| formula | symmetry | case | functional | volume [Å^3/atom] | experiment |
|---|---|---|---|---|---|
| ordered Si0.5Ge0.5 | R-3m, no. 166 | - | LDA | 21.2 | - |
| BaAl2ZrO6 | R32 | - | GGA-PBE | 11.2 | - |
| TiTa | Cmmm | -2.4% uniaxial strain along [100] | revPBE | 17.9 | - |
| NiCu8Sb3 | I-4m2, no. 119 | - | GGA-PBE | 15.1 | - |
| ordered Cd0.75Zn0.25Te0.5Se0.5 | Cmm2, no. 35 | - | PET-OMat-S (machine-learned potential) | 31.3 | - |
| Ba3ZrTi2O9 | Pmm2, no. 25 | P = 8 GPa | GGA-PBE | 13.3 | - |
| Au2O3 | Fdd2, no. 43 | P = 2 GPa | GGA-PBE | 13.7 | Au2O3 (Fdd2) at ambient pressure: volume = 12.95 Å³/atom (diffraction) |
| Li2VFeGa | Cmce | - | GGA-PBE | 16.1 | - |
| NaLaZr2O6 | Fm-3m, no. 225 | - | GGA-PBEsol | 13.8 | - |
| tetragonal perovskite BaTiO3 | - | +1% biaxial strain parallel to (001) | PET-OMat-S (machine-learned potential) | 13.6 | unstrained BaTiO3 (P4mm): volume = 12.81 Å³/atom (298 K, diffraction) |
| In2TeS | Ima2 | - | r²SCAN | 29.8 | - |
| CdCu2 | I4/mmm, no. 139 | - | vdW-DF-C09 | 14.0 | - |
| TlGaSeTe | R3m, no. 160 | - | PBE+D3(BJ) | 30.0 | - |
| body-centered tetragonal ZnO | - | - | r²SCAN+rVV10 | 12.3 | ZnO (P63mc): volume = 11.90 Å³/atom (293 K, diffraction) |
| gamma-TiAl | - | - | vdW-DF-cx | 15.8 | - |
| Mo3Mn3Sn2 | Pm, no. 6 | - | MACE-MPA-0 (machine-learned potential) | 15.6 | - |
| TaNbMo2 | P2/m | +2.4% uniaxial strain along [100] | PET-MAD-S 1.6 (machine-learned potential) | 16.9 | - |
| ordered Ge0.25Si0.75 | P3m1, no. 156 | - | PET-MAD-S 1.6 (machine-learned potential) | 20.8 | - |
| CdCl2-type NiCl2 | R-3m | -2% biaxial strain in the (0001) plane | LDA | 17.4 | unstrained NiCl2 (R-3m): volume = 20.31 Å³/atom (diffraction) |
| ordered Sc0.75In0.25N | Cmmm, no. 65 | - | GGA-PBE | 11.9 | - |
| hexagonal close-packed Al | - | - | GGA-PBE | 16.6 | Al (Fm-3m): volume = 16.41 Å³/atom (diffraction) |
| Pd3Ag3Sn2 | Pm | - | PET-OMat-S (machine-learned potential) | 19.2 | - |
| Ag2HgSiO4 | Pc, no. 7 | -0.8% uniaxial deformation along [010] | SevenNet-l3i5 (machine-learned potential) | 15.0 | - |
| ordered Cs0.25Rb0.75Au | Im-3m, no. 229 | - | PET-OMAD-S (machine-learned potential) | 33.6 | - |
| Ge5Si7 | Cm, no. 8 | +0.5% biaxial strain parallel to (001) | GFN1-xTB (tight binding) | 23.0 | - |
| V2O5 | P-1 | +1% biaxial strain in the (100) plane | PET-MAD-S 1.6+D3(BJ) (machine-learned potential) | 12.9 | unstrained V2O5 (Pmmn): volume = 12.91 Å³/atom (diffraction) |
| Al2B2N3As | Pmm2, no. 25 | - | PBE+D3 | 14.0 | - |
| B20 NiSi | - | - | PET-MAD-S 1.6 (machine-learned potential) | 11.2 | NiSi (Pnma): volume = 12.09 Å³/atom (diffraction) |
| InLiH2F2 | R3m | at 6 GPa | PET-OMAD-S (machine-learned potential) | 9.9 | - |
| ZrTa3Nb4N8 | P3m1, no. 156 | P = 3 GPa | r²SCAN | 10.7 | - |
| Cu2O | Pn-3m, no. 224 | - | GGA-PBE | 13.5 | volume = 12.96 Å³/atom (diffraction) |
| cubic CsCdCl3 | Pm-3m, no. 221 | +3% biaxial strain parallel to (001) | GGA-PBE | 31.4 | unstrained CsCdCl3 (Pm-3m): volume = 28.12 Å³/atom (diffraction) |